{"compound": "ScNb", "space_group": "P-6m2, No. 187", "system": "m/n superlattice, m = 1, n = 1", "method": "r2SCAN meta-GGA", "computed band gap [eV]": 0.0}
{"compound": "BiSbSe3", "space_group": "Cc, No. 9", "method": "HSE06@PBE", "computed band gap [eV]": 1.2}
{"compound": "LiAgPdO2", "space_group": "Imm2", "method": "DFT-LDA", "computed band gap [eV]": 0.6}
{"compound": "HfSSe", "system": "2D sheet, bilayer, parallel stacking, S over Se", "method": "DFT-LDA", "remark": "doubtful", "electron affinity χ [eV]": 5.4}
{"compound": "chalcopyrite ZnSnAs2", "experimental value": "formation enthalpy -58.6 kJ/mol", "method": "GGA-PBEsol", "formation energy from the elements [eV per atom]": -0.1}
{"compound": "CaMgSi", "space_group": "Pnma, No. 62", "experimental value": "volume 22.93 Å³/atom (296 K, diffraction)", "method": "PET-OMat-S+D3(BJ) (machine-learned potential)", "average volume per atom [Å³/atom]": 22}
{"compound": "NaAgAu2O2", "space_group": "Cmme, No. 67", "system": "m/n superlattice, m = 1, n = 1", "method": "AM05", "computed band gap [eV]": 1.0}
{"compound": "Nb2PSbS2", "space_group": "Cm, No. 8", "method": "GGA-PBE", "avg. distance from Nb to its 5 NNs [Å]": 2.527}
{"compound": "PtSSe", "system": "sheet, two layers, parallel, S over Pt", "method": "HSE06 hybrid DFT", "remark": "doubtful", "electron affinity χ [eV]": 4.0}
{"compound": "ordered PtSe0.5Te0.5", "system": "2D sheet, 2L, θ = 180°, Se atop Te", "method": "PBE+D3(BJ)", "a [Å]": 3.886, "mean distance to the closest neighbouring atom [Å]": 2.531, "out-of-plane distance between the outermost atoms [Å]": 10.62, "spacing d between monolayer centers in the bilayer [Å]": 6.731}
{"compound": "Bi2SeTe2", "system": "2D sheet, 2L, θ = 180°, Te atop Se", "method": "r2SCAN+D3(BJ)", "interlayer binding energy of the bilayer [J/m2]": 0.178}
{"compound": "Nb2NO", "space_group": "R-3m", "method": "WC", "DOS within ~0.4 eV of EF [states/eV per atom]": 0.555}